First-principles data

crystal  symmetry  system  method  result  experiment
CdI2-type zirconium(IV) selenide  -  on the r2SCAN+rVV10 structure  HISS  theoretical band gap 1.3 eV  band gap = 1.18 eV
orthorhombic Ba2YInSe5  Cmc2_1  on the r2SCAN+rVV10 structure  HISS  theoretical band gap 2.4 eV  band gap = 2.31 eV (powder, diffuse reflectance)
RbInS2  C2/c  -  r2SCAN meta-GGA  volume 30 Å³/atom  volume = 29.33 Å³/atom (diffraction)
orthorhombic Pb4V2O4(Se2O5)(SeO3)4  Fdd2  on the r2SCAN structure  r²SCAN0  theoretical least direct gap 4.52 eV  -
calcite-type manganous carbonate  -  -  DFT (PBEsol)  volume 10 Å³/atom  volume = 10.32 Å³/atom (diffraction)
CsCl-type ScAu  -  -  r²SCAN+rVV10  cohesive energy 4.86 eV per atom  -
orthorhombic palladium diselenide  -  -  HSE06+D3  theoretical band gap 0.5 eV  band gap = 0.5 eV (layered pentagonal, optical transmission and reflection)
NaClO3  P213  -  r²SCANh  static dielectric constant 5  static permittivity = 5.76 (single crystal, constant stress)